First-principles data

When kyanite (Al2SiO5) is calculated with HSE06@PBE, the calculated smallest valence-to-conduction band gap at the same k-point is 7.853 eV. In the lab, it shows a band gap of 9.4 eV (kyanite, 300 K, normal-incidence specular reflectance).
We ran HSE06@PBE on ordered Hf0.5Zr0.5O2 [Pc] (-3% biaxial strain in the (001) plane) and found that its calculated smallest valence-to-conduction band gap at the same k-point is 6.047 eV.
We ran HSE06@PBE on K2TlSbBr6 [Fm-3m] and found that its calculated smallest valence-to-conduction band gap at the same k-point is 1.152 eV.
We ran r2SCAN+D3(BJ) on BiTeCl [P63mc] (+1.6% biaxial strain in the (0001) plane) and found that its calculated smallest valence-to-conduction band gap at the same k-point is 1.370 eV. Experiment gives BiTeCl (P63mc) a band gap of 0.77 eV (an absorption edge that doping may raise slightly, at 5 K, by infrared transmission, on thin flakes).
When Bi2S3 [R-3m] is calculated with PBEsol+D3, the calculated smallest valence-to-conduction band gap at the same k-point is 0.309 eV. Experimentally, Bi2S3 (Pnma) has a smallest direct gap of 1.7 eV (electrodeposited film).
When ZrS2 [Pca21] is calculated with PBE, the calculated smallest valence-to-conduction band gap at the same k-point is 1.106 eV.
When AgBiPCl [Pmn21] (+0.75% uniaxial strain along [100]) is calculated with PBE0, the calculated smallest valence-to-conduction band gap at the same k-point is 1.589 eV.
We ran GW (G0W0@PBEsol) on GaAlO3 [R3c] (+1% biaxial strain in the (0001) plane) and found that its calculated smallest valence-to-conduction band gap at the same k-point is 6.383 eV. When GaAlO3 (alloy, R-3c) is measured, the band gap is 6.45 eV (film, XPS energy-loss onset).